DFT-r2SCAN run on orthorhombic perovskite barium titanate finished: computed electronic band gap = 2.51 eV; vs experiment: BaTiO3 (perovskite, P4mm): band gap = 3.3 eV (approximate)
GW (G₀W₀@PBEsol) run on LiInO2 (P4/nmm), +0.75% biaxial strain in the (001) plane finished: computed electronic band gap = 2.64 eV; vs experiment: unstrained LiInO2 (tetragonal, I41/amd): band gap = 4.0 eV (powder, UV-vis diffuse reflectance)
HSE06@PBE run on ordered Zn0.5Cd0.5Te (P-4m2) finished: computed electronic band gap = 1.58 eV
LDA (VWN) run on Cs2LiGaCl6 (Fm-3m) finished: computed electronic band gap = 2.37 eV
RPBE run on Li2AgPd (Fm-3m) finished: computed electronic band gap = 0.00 eV
HSE06@PBE run on CsKCl2 (R-3m), at 2 GPa finished: computed electronic band gap = 6.63 eV
HSE06@PBE run on In2GaAlO6 (indium gallium aluminum oxide) (P-6m2), (0001) plane strained biaxially by -1.5% finished: computed electronic band gap = 3.29 eV
DFT-HSE06 run on MnCdCl4, sheet, on the lattice of MgCdCl4 finished: computed electronic band gap = 4.65 eV
HSE06@PBE run on Hf2ZrS6 (hafnium zirconium sulfide) (R-3), +2% biaxial strain parallel to (0001), zero out-of-plane strain finished: computed electronic band gap = 1.91 eV
HSE06@PBE run on O5 Si2 Zn1 (Cmcm) finished: computed electronic band gap = 5.62 eV
GW (G₀W₀@LDA) run on InGa2P3 (indium gallium phosphide) (P3m1), (11-20) plane strained biaxially by -2.4% finished: computed electronic band gap = 1.46 eV
DFT-PBEsol run on Sr2ZrTiO6 (strontium zirconium titanium oxide) (Fm-3m) finished: computed electronic band gap = 2.47 eV
DFT-PBEsol run on intermetallic Co2NiAg (P3m1), -0.5% strain applied along the [0001] axis finished: computed electronic band gap = 0.00 eV
DFT (LDA) run on intermetallic NiCu3 (Pmmm), same cell size and shape as PtCu3 finished: computed electronic band gap = 0.00 eV; vs experiment: unstrained Cu0.75Ni0.25 (alloy, Fm-3m): band gap = 0 eV (metallic, no gap)
GLLB-SC run on CdZn3Se4 (P-43m) finished: computed electronic band gap = 2.02 eV; vs experiment: CdZn3Se4 (alloy, F-43m): band gap = 2.46 eV (film, 15 K, photoluminescence)
DFT (LDA) run on KScSn2O6 (potassium scandium tin oxide) (Amm2) finished: computed electronic band gap = 1.43 eV